TbIG (terbium iron garnet) | r2SCAN0 | G_iso: 85.0 GPa | Young's modulus (isotropic average): 220 GPa | polycrystalline Poisson's ratio ν: 0.295 | stiffness matrix element C11: 296 GPa | stiffness matrix element C12: 121 GPa | stiffness matrix element C13: 121 GPa
CeOs4P12 [Im-3] | r2SCAN+D3 | G_iso: 134 GPa | Young's modulus (isotropic average): 327 GPa | polycrystalline Poisson's ratio ν: 0.220 | stiffness matrix element C11: 378 GPa | stiffness matrix element C12: 103 GPa | stiffness matrix element C13: 103 GPa
CaFeSi₂O₆ hedenbergite | rVV10 | G_iso: 58.1 GPa | Young's modulus (isotropic average): 150 GPa | polycrystalline Poisson's ratio ν: 0.291 | stiffness matrix element C11: 227 GPa | stiffness matrix element C12: 93.1 GPa | stiffness matrix element C13: 69.5 GPa; vs measured: shear modulus = 61 GPa (hedenbergite, single crystal, 298 K, isotropic average)
orthorhombic CuFe₂S₃ | HSEsol | G_iso: 23.9 GPa | Young's modulus (isotropic average): 64.5 GPa | polycrystalline Poisson's ratio ν: 0.347 | stiffness matrix element C11: 104 GPa | stiffness matrix element C12: 46.5 GPa | stiffness matrix element C13: 49.8 GPa
hcp dysprosium | PBE+D3 | G_iso: 26.2 GPa | Young's modulus (isotropic average): 64.9 GPa | polycrystalline Poisson's ratio ν: 0.239 | stiffness matrix element C11: 73.1 GPa | stiffness matrix element C12: 20.4 GPa | stiffness matrix element C13: 25.0 GPa; vs measured: shear modulus = 25.4 GPa (low reliability), Young's modulus = 63.2 GPa (hexagonal, 298 K), Poisson's ratio = 0.247, C11 = 74.66 GPa (hexagonal, single crystal, 298 K), C12 = 26.16 GPa (α, hcp, single crystal, 298 K, adiabatic), C13 = 21.8 GPa (295 K, measured values compiled by Hearmon)
CeCoIn₅ [P4/mmm] | revTPSS | G_iso: 49.0 GPa | Young's modulus (isotropic average): 122 GPa | polycrystalline Poisson's ratio ν: 0.246 | stiffness matrix element C11: 146 GPa | stiffness matrix element C12: 43.0 GPa | stiffness matrix element C13: 48.8 GPa
geikielite (MgTiO3) [R-3] | LAK | G_iso: 96.3 GPa | Young's modulus (isotropic average): 245 GPa | polycrystalline Poisson's ratio ν: 0.271 | stiffness matrix element C11: 346 GPa | stiffness matrix element C12: 141 GPa | stiffness matrix element C13: 89.4 GPa
post-perovskite calcium iridate | r2SCAN+D4 | G_iso: 84.0 GPa | Young's modulus (isotropic average): 219 GPa | polycrystalline Poisson's ratio ν: 0.301 | stiffness matrix element C11: 423 GPa | stiffness matrix element C12: 105 GPa | stiffness matrix element C13: 80.0 GPa